Computed values

MgZn4O5 [Imm2], +2.4% uniaxial strain along [010] | HSE06@PBE | calculated VBM–CBM gap: 2.9 eV [expt.: Mg0.2Zn0.8O (wurtzite, P63mc): band gap 3.58 eV (film, 300 K, UV-Vis transmittance and reflectance)]
CuBiCl4 [C2/m] | PBE+D3(BJ) (remark: doubtful) | directionally averaged hole effective mass (harmonic mean): 2.345 mₑ
NiMoO3F2 [Cmcm] | PBE+U | volume: 13 Å^3/atom
trigonal MoSTe [P-3m1, trigonal] | PBE+D3(BJ) | formation energy: -0.6 eV atom⁻¹
orthorhombic PtAgCuAl intermetallic [Pmmm, orthorhombic], +3.6% uniaxial deformation along [001] | EAM (force field) (remark: doubtful: it relaxed to a cell whose proportions differ from the given one's by over 8%) | strain energy: 5.851 meV per atom | longitudinal stress in uniaxial tension (+) or compression (−): 3.625 GPa
IrCo [R-3m], -0.8% uniaxial strain along [11-20] | AM05 (remark: not the ground state) | volume: 12 Å^3/atom
trigonal Mo<sub>2</sub>Re<sub>2</sub>SSe<sub>7</sub> [P3m1, trigonal], external pressure of 6 GPa | r2SCAN+D3(BJ) | volumetric change: -8.983 %
rhombohedral bismuth scandate (BiScO<sub>3</sub>) [R3c, rhombohedral] | HSE06 hybrid DFT | calculated VBM–CBM gap: 4.2 eV
trigonal Ga<sub>2</sub>SbI [P3m1, trigonal] | rVV10 | volume: 36 Å^3/atom
LiAlI4 [P-4m2] | PBE+D3 (remark: doubtful: it relaxed to a cell whose proportions differ from the given one's by over 8%) | volume: 34 Å^3/atom
cubic BaPbZrNbO<sub>6</sub> [F-43m, cubic] | r2SCAN meta-GGA | calculated VBM–CBM gap: 0.0 eV
tetragonal Cd<sub>4</sub>NSbBr<sub>2</sub> [I-4m2, tetragonal] | PET-OMAD-S (machine-learned potential) (remark: without LO-TO splitting) | highest Γ-point phonon frequency: 552 cm^-1
trigonal CdZnSeTe [P3m1, trigonal], +0.5% (0001) biaxial strain | DFT (PBEsol) | strain energy: 0.263 meV per atom | average in-plane stress (tensile positive): 0.406 GPa
triclinic Zn<sub>4</sub>SnGeSi<sub>2</sub>N<sub>8</sub> [P1, triclinic], -3% uniaxial deformation along [100] | SevenNet-l3i5+D3(BJ) (machine-learned potential) | volume: 11 Å^3/atom
monoclinic Cd<sub>2</sub>Hg<sub>2</sub>Se<sub>3</sub>Te [Pm, monoclinic], applied [100]–[001] shear of +4.5% | DFT (PBEsol) | strain energy: 2.226 meV per atom | τ: 0.528 GPa
kesterite-type MgCu<sub>2</sub>SnS<sub>4</sub>, +1.5% strain along [001], no Poisson relaxation | GLLB-SC | calculated VBM–CBM gap: 1.4 eV [expt.: MgCu2SnS4 (I-4): band gap 1.55 eV (film, optical absorption)]
molybdenum diselenide (MoSe<sub>2</sub>), nanosheet, biaxially strained in plane by +1% | r2SCAN meta-GGA | strain energy: 2.634 meV per atom | average in-plane stress σ<sub>2D</sub> (+ tensile, − compressive): 1.410 N/m
hexagonal indium(III) phosphide (InP) [P6<sub>3</sub>mc, hexagonal], lattice parameters set to InAs values | DFT (PBE) (remark: without LO-TO splitting) | highest Γ-point phonon frequency: 269 cm^-1 [expt.: unstrained InP (zincblende, F-43m): highest zone-centre phonon 308.2 cm⁻¹ (4.2 K, quoted from earlier work)]
orthorhombic Cu<sub>2</sub>SeBr<sub>2</sub> [Pmmm, orthorhombic] | rev-vdW-DF2 | density of electronic states g(E) within roughly 0.2 eV on either side of the Fermi level: 0.852 states/eV per atom
B2 rhodium aluminide | DFT (PBEsol) | C<sub>44</sub>: 120.1 GPa | ν<sub>H</sub>: 0.297 | isotropic aggregate V<sub>P</sub>: 6.498 km s⁻¹ | polycrystalline shear wave velocity: 3.494 km s⁻¹ | Debye temperature from elastic constants: 492.3 K
trigonal Hf<sub>2</sub>ZrSSe<sub>5</sub> [P3m1, trigonal] | PBE+D3(BJ) | B<sub>0</sub>: 38 GPa
Ta2NbN3 [Pmm2], +1% uniaxial strain along [010] | DFT (PBEsol) | unit cell dimension a: 2.888 angstrom | lattice parameter b: 9.072 angstrom | length of lattice vector c: 5.167 angstrom | mass density: 12.19 g/cc | average distance from each atom to its closest neighbor: 2.074 angstrom | shortest Ta–neighbor distance in the first coordination shell: 2.025 angstrom
hexagonal ScBN<sub>2</sub> [P-6m2, hexagonal] | DFT-LDA | volume: 10 Å^3/atom
laffittite (AgHgAsS<sub>3</sub>), +1% (001) biaxial strain | HSE06@PBE | calculated VBM–CBM gap: 2.0 eV [expt.: unstrained AgHgAsS3 (Cc): band gap 1.9 eV (powder)]
rock-salt hafnium mononitride [Fm-3m, cubic] | MS2 | calculated VBM–CBM gap: 0.0 eV [expt.: band gap 0 eV (a metal, no gap)]
triclinic sodium lithium vanadium fluoride NaLiVF<sub>6</sub> [P1, triclinic] | PBE+U | volume: 13 Å^3/atom
rhombohedral ordered Mg<sub>0.5</sub>Zn<sub>0.5</sub>O [R-3m, rhombohedral] | vdW-DF-cx | formation energy: -2.4 eV atom⁻¹
BiPF10 [P-1] | HSE06@PBE | calculated VBM–CBM gap: 3.9 eV
cubic Ni<sub>21</sub>B<sub>6</sub>Pb<sub>2</sub> [Fm-3m, cubic] | DFT (PBE) | unit cell dimension a: 10.64 angstrom
orthorhombic niobium platinum palladium silicide Nb<sub>2</sub>PtPdSi<sub>2</sub> [Pmn2<sub>1</sub>, orthorhombic], +2% (001) biaxial strain | DFT (PBEsol) | volume: 15 Å^3/atom
tetragonal lead aluminum zirconium oxide PbAl<sub>2</sub>ZrO<sub>6</sub> [P4/mmm, tetragonal], lattice parameters set to BaAl<sub>2</sub>ZrO<sub>6</sub> values | DFT (PBE) | calculated smallest direct gap: 2.568 eV
Be2C [Fm-3m], -2.25% uniaxial strain along [111] | GW (G0W0 from PBEsol) | calculated VBM–CBM gap: 1.9 eV